Computed values

- trigonal Mn2GaCrS4 (P-3m1): r²SCAN shear modulus G 25 GPa, Young's modulus 64 GPa
- beta-MgCl2 (P-3m1): r2SCAN+rVV10 volume 22.1 Å3/atom; vs experimental value: volume = 22.68 Å³/atom (diffraction)
- monoclinic Cu2ZnGeO4 (P2/c): HSE06 volume 11.1 Å3/atom
- rhombohedral ordered Hf0.5Ti0.5N (R-3m), (10-14) face, sites: 2: RPA, on RPBE's structures E_ads^RPA(CO) -0.55 eV
- orthorhombic HfTi2Si6 (Cmcm), (103) face: r²SCAN γ_surf 1.68 J/m^2
- antiperovskite Mg3SbN: r2SCANh computed band gap 1.68 eV; vs experimental value: Mg3SbN (Pm-3m): smallest direct gap = 1.3 eV (film, 295 K, optical absorption onset)
- triclinic CsZn4Ga5Te3Se9 (P1), (010) face: r2SCAN+rVV10 γ_surf 0.49 J/m^2
- orthorhombic SrCdHf2O6 (Pmc21): r²SCAN magnetic moment per atom 0.00 μB/atom
- triclinic Cu16CdGa15Se16S15At (P1): r2SCANh volume 20.6 Å3/atom
- hexagonal Hf19C12Te5 (P-62m): r²SCAN ΔHf -0.92 eV/atom
- cubic Sc8Ag4Ga3Sn (Pm-3m): r²SCAN shear modulus G 43 GPa, Young's modulus 111 GPa
- MgZn2BeS4 (Pc): r2SCAN, averaged at 300 K, over all directions average hole effective mass 1.17 m₀
- monoclinic LiSr2Zn2GaN4 (C2/m), (401) face: the study of adsorption in HSE06+D4 (starting from r2SCAN's structures) (remark: at this coverage) adsorption energy ΔE_H calculated with HSE06+D4 -0.26 eV
- Hf2CN (I41/amd), (100) surface: r²SCAN γ_surf 1.79 J/m^2
- monoclinic K2TaNbO6 (Pm): r²SCAN magnetic moment per atom 0.00 μB/atom
- rhombohedral LiScTe2 (R-3m), (0001) face, slab: large: the study of adsorption in HSE06+D4 (starting from r2SCAN+rVV10's structures) adsorption energy E_ads of CO calculated using HSE06 with the D4 dispersion correction -0.39 eV